DFT results

Cs2Ge2Br3I3 (Pmmm)
functional: GGA-PBE
calculated band gap: 0.5 eV

CdHgBr2I2 (P-4m2), -3% biaxial strain in the (001) plane
functional: HSE06@PBE
calculated lowest direct bandgap: 2.105 eV

Ti2NbN3 (Immm), +2.25% biaxial strain in the (001) plane
functional: GGA-PBEsol
DOS near EF (about ±0.2 eV): 0.419 states/eV per atom
strain energy: 16.38 meV per atom
⟨σ∥⟩ (tension positive): 12.36 GPa

half-Heusler VNiSb
functional: r²SCAN
atomic volume: 17 Å^3/atom

γ-lithium aluminate
functional: GGA-PBEsol
atomic volume: 10 Å^3/atom
observed: volume 10.43 Å³/atom (345 K, diffraction)

HfTiZr2O8 (Immm)
functional: r²SCAN
calculated band gap: 3.0 eV

Be2ZnF6 (C222), +1.6% biaxial strain in the (001) plane
functional: r²SCAN
a: 5.080 Å
cell length b: 9.510 Å
c: 5.575 Å
mass density: 2.434 g cm⁻³
average nearest-neighbor distance: 1.586 Å
minimum distance from Be to its nearest neighbors: 1.544 Å

ordered WSe1.25Te0.75 (P3m1), -0.75% biaxial strain in the (0001) plane
functional: PET-MAD-S 1.6+D3(BJ) (machine-learned potential)
atomic volume: 22 Å^3/atom

Li2Mn2PAs (P4mm)
functional: GGA-PBE
net magnetization: 0.0 μ_B/atom

La2ScInO6 (P4/mmm)
functional: GGA-PBE
ΔHf: -2.8 eV per atom

A-type Lu2O3 (P-3m1), -0.8% uniaxial strain along [0001]
functional: PET-MAD-S 1.6 (machine-learned potential)
atomic volume: 13 Å^3/atom
observed: unstrained Lu2O3 (I213): volume 14.02 Å³/atom (diffraction)

SrH2 (Pnma), on the lattice of CaH2
functional: PBE0@PBE
calculated band gap: 4.6 eV

Mg2ZnO3 (P-3m1), +1.6% uniaxial strain along [0001]
functional: rigid-ion Morse (force field)
atomic volume: 9 Å^3/atom

TaHf5 (P-62m)
functional: r²SCAN
atomic volume: 22 Å^3/atom

cubic perovskite lead metastannate
functional: GGA-PBEsol
remark: doubtful
direction-averaged hole mass mh (harmonic mean): 1.479 m0

AgScSe2 (I4_1/amd), +1% uniaxial strain along [110]
functional: GGA-PBE
a: 5.496 Å
c: 12.03 Å
mass density: 5.682 g cm⁻³
average nearest-neighbor distance: 2.717 Å
minimum distance from Sc to its nearest neighbors: 2.701 Å
longest Sc bond length in the first coordination shell: 2.765 Å
observed: unstrained AgScSe2 (orthorhombic, AgErSe2 type, P212121): density 5.33 g/cm³ (X-ray density)